First-principles data

Crystal	Space group	System	experimental value	Functional	Remark	Result
Al2Se3	Imm2	-	-	TASK	-	m_e* 0.37 m_0
Zr4Cu3Ni5Sn4	P-43m	-	-	DFT (LDA)	doubtful: it includes the strain energy of another functional's geometry	E_form -0.4 eV per atom
MgPbZn4Te6	P3m1	keeping the MgHgZn4Te6 lattice	-	DD-r²SCANH	-	calculated band gap 1.7 eV
Na2YBiTe4	P2/m	-	-	vdW-DF-C09	doubtful	hole effective mass (harmonic mean over directions) 0.354 m_0
epsilon-TeI4	-	+2.25% uniaxial deformation along [001]	-	rev-vdW-DF2	-	m_e* 1.08 m_0
Ni2Si	Pnma	-	-	DFT-r2SCAN	-	electronic DOS in a window of about ±0.4 eV centered on the Fermi energy 0.392 states/eV per atom
NiCo2Ge2	P4/mbm	-	-	MACE-MPA-0 (machine-learned potential)	-	lowest zone-centre optic mode frequency (negative when imaginary) 46.90 cm-1
C2F4	P21/c	P = 4 GPa	-	DD-PBE0	-	calculated band gap 9.7 eV
ordered In0.5Ga0.5P	P3m1	-3% equibiaxial strain in (0001)	unstrained In0.5Ga0.5P (alloy, F-43m): band gap = 1.98 eV	HSE06@PBE	-	calculated band gap 1.5 eV
VCo4Ga3	Cmcm	-	-	DFT-PBEsol	-	volume per atom 11 A^3/atom
LaMn2SiN	Cmcm	-	-	MGGAC	-	net magnetic moment μ 0.0 Bohr magnetons per atom
InAs	Cmcm	-	InAs (F-43m): density = 5.61 g/cm³	DFT-r2SCAN	-	a 5.745 angstrom; lattice constant b 5.764 angstrom; unit-cell edge length c 17.21 angstrom; crystal density 6.636 g/cm^3; average nearest-neighbor distance ⟨d_NN⟩ 2.696 angstrom
Sr3Ru2O7	I4/mmm	-	-	DFT-HSE06	-	net magnetic moment μ 0.3 Bohr magnetons per atom
MgZrSi2O7	C2	-	-	DFT-HSE06	-	average distance from the Mg site to its 4 nearest neighbors 2.087 angstrom
CeRu2As2	I4/mmm	-1% equibiaxial strain in (001)	unstrained CeRu2As2 (I4/mmm): saturation moment per atom = 0.234 μB (powder, in a saturating field, along c, 2 K, high-field magnetisation along the easy axis)	DFT-PBEsol	-	net magnetic moment μ 0.1 Bohr magnetons per atom
Mg2ZrMnN4	P2/m	keeping the Mg2ZrTiN4 lattice	-	DFT-r2SCAN	-	net magnetic moment μ 0.4 Bohr magnetons per atom
ZrTi5N8	Cmmm	on the lattice of ZrTi5O8	-	DFT-PBEsol	-	electronic DOS in a window of about ±0.4 eV centered on the Fermi energy 0.330 states/eV per atom
Co3Pt4Cu5	P3m1	-0.75% uniaxial deformation along [11-20]	-	EAM (force field)	-	volume per atom 13 A^3/atom
body-centered cubic Ar	-	-	Ar (Fm-3m): band gap = 14.16 eV (limit of the j=3/2 exciton series)	RS-DDH+SOC	-	calculated smallest valence-to-conduction band gap at the same k-point 14.06 eV
Ni2Co3Ga	Cmmm	-	-	DFT-PBEsol	-	E_form -0.1 eV per atom
In2AlPAs2	P3m1	P = 3 GPa	-	DFT-r2SCAN	-	hole effective mass (harmonic mean over directions) 0.199 m_0
W3Sn	Pm-3n	-	-	OFR2	-	calculated band gap 0.0 eV
CoPtNi2Si4	Amm2	ordering with Amm2 symmetry, 50% of pairs unlike	-	DFT (LDA)	-	electronic DOS in a window of about ±0.4 eV centered on the Fermi energy 0.377 states/eV per atom
Co2B	I4/mcm	-	saturation moment per atom = 0.507 μB (printed per 3d atom)	DFT-r2SCAN	-	net magnetic moment μ 0.9 Bohr magnetons per atom